tetragonal PdAuIn (I4mm), -2.25% uniaxial strain along [001] | GGA-PBEsol | density of states within about 0.2 eV of the Fermi level 0.357 states/eV per atom | mean Fermi velocity 10.38 10⁵ m/s | energy relative to the unstrained cell 0.959 meV/atom | uniaxial stress, positive in tension -1.191 GPa
monoclinic B2S2O9 (C2), +1% biaxial strain in the (001) plane | r2SCAN+D3(BJ) | hole mass (harmonic mean over directions) 2.515 m_e | energy relative to the unstrained cell 0.830 meV/atom | mean in-plane stress, positive in tension 1.766 GPa
monoclinic Ni5Ge2Si3 (P2/m), at 4.5 GPa | PET-OMat-S (machine-learned potential) | volume 12.0 Å³/atom
orthorhombic CN6O (Pnma), +0.75% biaxial strain in the (001) plane | LDA (remark: doubtful: the differences between the cells may be largely numerical noise or rounding) | mean electron effective mass 3.17 m_e
MgZnTe2 (Pmn21), +2% uniaxial strain along [100] | HSE06 | calculated smallest direct gap 2.520 eV | energy relative to the unstrained cell 1.790 meV/atom | uniaxial stress, positive in tension 0.970 GPa
tetragonal TiNiZn5 (P4/mmm), +0.8% biaxial strain in the (001) plane | GGA-PBEsol (remark: doubtful) | energy relative to the unstrained cell 0.382 meV/atom
cubic Cs2RbIrO6 (Fm-3m) | r²SCAN | volume 19.4 Å³/atom
rhombohedral Rb2MoWCl12 (R-3m), +3% biaxial strain in the (0001) plane | HSE06 | net magnetic moment 0.12 μB/atom
tetragonal LaTaO4 (I4_1/a), at 15 GPa | r²SCAN | volume 12.7 Å³/atom; vs lab value: LaTaO4 (Cmc21) at ambient pressure: volume = 13.61 Å³/atom (diffraction)
Nb3In (Pm-3n), +1% biaxial strain in the (001) plane | GGA-PBEsol | density of states within about 0.2 eV of the Fermi level 1.552 states/eV per atom | energy relative to the unstrained cell 2.355 meV/atom | mean in-plane stress, positive in tension 2.412 GPa
tetragonal NiAg3 (I4/mmm) | GGA-PBEsol (remark: doubtful: the average over energy may be far from the value at the Fermi level itself, and can even change the other way) | density of states within about 0.2 eV of the Fermi level 0.497 states/eV per atom
rock-salt CdO, +2.25% uniaxial strain along [001] | PET-OMAD-S (machine-learned potential) | volume 13.1 Å³/atom; vs lab value: unstrained CdO (Fm-3m): volume = 12.95 Å³/atom (diffraction)
hexagonal Sr2PtCu (P6_3/mmc), -3% biaxial strain in the (0001) plane | HSE06 | density of states within about 0.2 eV of the Fermi level 0.661 states/eV per atom | energy relative to the unstrained cell 14.97 meV/atom | mean in-plane stress, positive in tension -2.787 GPa
Mg2Ni (Fm-3m) | EAM (force field) | bulk modulus 45 GPa
CrNi6Sn (P4/mmm), +2% uniaxial strain along [001], other dimensions held | LDA | density of states within about 0.2 eV of the Fermi level 0.949 states/eV per atom | spin polarisation near the Fermi level 61.89 % | largest spin moment on one atom 1.495 μB
YNiCuZn (R3m) | SOGGA11 | density of states within about 0.2 eV of the Fermi level 0.612 states/eV per atom | mean Fermi velocity 4.956 10⁵ m/s
trigonal LaAuZnSb2 (P3m1) | r²SCAN | formation energy -0.69 eV/atom
orthorhombic MoNbS4 (Pmma) | mBEEF (remark: doubtful: it includes the strain energy of another functional's geometry) | formation energy -0.94 eV/atom
trigonal Co3Pd2Fe3 (P3m1) | PBEsol+DMFT | calculated band gap 0.00 eV
orthorhombic MgLi2SiS4 (Aem2) | vdW-DF3-opt1 (remark: doubtful: it includes the strain energy of another functional's geometry) | formation energy -1.15 eV/atom
rhombohedral Sc3InAlN5 (R3m) | revTPSS | hole mass (harmonic mean over directions) 0.583 m_e
orthorhombic PbSnSSe (Pmm2) | r²SCAN (remark: doubtful: it includes the strain energy of another functional's geometry) | formation energy -0.55 eV/atom
orthorhombic HfO2 (Pbcn), +1.5% uniaxial strain along [001] | DD-RSH-CAM | calculated band gap 7.41 eV; vs lab value: unstrained HfO2 (monoclinic, P21/c): band gap = 5.7 eV
trigonal MgZrN2 (P3m1) | HSE06 | mean electron effective mass 0.80 m_e
cubic UPd4Sn (F-43m) | GGA-PBEsol (remark: doubtful) | net magnetic moment 0.32 μB/atom
cubic Re3Ir (Pm-3m) | SCAN | volume 14.1 Å³/atom
hexagonal UPd2Ga3 (P6/mmm) | GGA-PBEsol (remark: not the ground state) | density of states within about 0.2 eV of the Fermi level 1.499 states/eV per atom | spin polarisation near the Fermi level 75.52 % | largest spin moment on one atom 2.044 μB; vs lab value: UPd2Ga3 (BaB2Pt3 type, P63/mmc): ordered moment = 0.5 μB (for U, neutron diffraction)
monoclinic Mg2PbZnTe4 (Pm), +1.5% uniaxial strain along [100], other dimensions held | r²SCAN | median energy of the optical transitions 4.370 eV | energy relative to the unstrained cell 0.862 meV/atom | uniaxial stress, positive in tension 0.572 GPa
ZrTe2, 2D sheet | rSCAN (remark: doubtful) | work function 4.99 eV
orthorhombic NiIr2Cu3 (Pmmm) | LDA | formation energy 0.12 eV/atom
tetragonal FePt3 (I4/mmm), +1.5% biaxial strain in the (001) plane, other dimensions held | PBEsol+DMFT | largest lasting moment of a d shell in the paramagnet 2.819 μB | largest instantaneous moment of a d shell 2.981 μB
tetragonal CO2 (P4_2/mnm), at 4 GPa | G0W0+BSE | binding energy of the lowest direct exciton 4.259 eV | refractive index at 589 nm with excitons 1.572; vs lab value: CO2 (solid, Pa-3) at ambient pressure: refractive index = 1.41 (at 589 nm)